ErFe2B2 (I4/mmm) | GGA-PBE | mass density: 8.34 g/cc | energy relative to competing phases: 0 meV per atom | DOS at the Fermi level: 0.54 per eV per atom
CoMnO3(OH) (Pm) | HSE06 | theoretical smallest direct gap: 2.63 eV
ThOF2 (I41/amd) | r2SCAN+rVV10 | mass density: 8.48 g/cc | cohesive energy: 7.11 eV per atom; vs expt.: ThOF2 (phase not stated): density 9.1 g/cm³
Bi4Si3O12 (I-43m), non-spin-polarized | r²SCAN | volume: 13.3 Å^3/atom; vs expt.: Bi4Si3O12 (I-43d): volume 14.28 Å³/atom (diffraction)
ordered CoI1.5Cl0.5 (C2) | a study of an altermagnet's splitting in HSE06 (with r2SCAN+rVV10's k-mesh correction) (remark: from a coarse k-mesh) | average altermagnetic splitting ⟨ΔE⟩ from HSE06: 0.103 eV
Pb2Mn3O8 (C2/m) | r2SCAN+U+rVV10 | volume: 13.0 Å^3/atom
YMnRu (Imma) | r²SCAN | net spin moment: 0.00 μ_B/atom
FeGaAs2 (I-42d) | r2SCAN linear response, Monte Carlo | Néel temperature from linear-response theory: 612 K
NaAgCl2 (P63mc) | r2SCAN+rVV10 | formation energy per atom: -1.39 eV per atom
alpha-WO3 (P4/ncc) | r²SCAN | mass density: 7.11 g/cc | energy relative to competing phases: 5 meV per atom | cohesive energy: 6.43 eV per atom; vs expt.: WO3 (P21/c): density 7.27 g/cm³ (X-ray density), cohesive energy 2439.8 kJ/mol (atomisation enthalpy at 298 K)
PdPtSi (I-4m2) | r²SCAN | volume: 15.3 Å^3/atom
Li5Nd3C2 (P4/mmm) | r2SCAN+rVV10 | volume: 23.4 Å^3/atom
Li2ZrN2 (P-3m1) | DD-RSH-CAM with spin-orbit coupling | theoretical DD-RSH-CAM minimum direct gap minus fundamental gap: 0.77 eV
CuGaSnSe4 (I-4) | DD-r2SCANH with spin-orbit coupling | theoretical E_gap: 1.32 eV; vs expt.: CuGaSnSe4 (tetragonal): band gap 1.42 eV
rhombohedral BiI3 (R-3), no spin | r2SCAN+rVV10 | mass density: 5.70 g/cc | cohesive energy: 2.24 eV per atom; vs expt.: BiI3 (R-3): cohesive energy 1.62 eV per atom (heats of formation); BiI3 (hexagonal layered, R-3): density 5.8 g/cm³
Ba2ZnF6 (Cmce) | r²SCAN | theoretical smallest direct gap: 5.77 eV